Simulation summary

With SevenNet-l3i5 (machine-learned potential), we obtain for CoVSi (space group F-43m, no. 216) (-3% isotropic strain within the (001) plane) a V/N of 13.3 A^3/atom. In the lab, unstrained CoVSi (Pnma) shows a volume of 12.23 Å³/atom (293 K, diffraction). Calculations on KRbCl<sub>2</sub> (space group P4/mmm, no. 123) (uniaxial [100] strain of +1.5%) with r2SCAN yield a V/N of 34.0 A^3/atom. Calculations on VTiNb<sub>2</sub>O<sub>8</sub> (space group C2/m, no. 12) with PBE yield a V/N of 11.3 A^3/atom. Calculations on Sn<sub>2</sub>CuAu (space group P-3m1, no. 164) (uniaxial [1-100] strain of +1.5%) with revPBE+D3(BJ) yield a V/N of 20.1 A^3/atom. Calculations on Al<sub>3</sub>As<sub>2</sub>Sb (space group I-4m2, no. 119) with PBEsol (remark: doubtful) yield a V/N of 24.9 A^3/atom. Calculations on Al<sub>8</sub>ZrBa (space group C2/m, no. 12) (uniaxial [010] strain of +2.4%) with PBEsol yield a V/N of 20.6 A^3/atom. With SevenNet-0 (machine-learned potential), we obtain for Nb2O5 (space group Pbam) a V/N of 18.9 A^3/atom. When Nb2O5 (C2/c) is measured, the volume is 11.91 Å³/atom (diffraction). Calculations on InAg7O4 (space group C2/m) (at 20 GPa) with PET-MAD-S 1.6 (machine-learned potential) yield a V/N of 14.3 A^3/atom.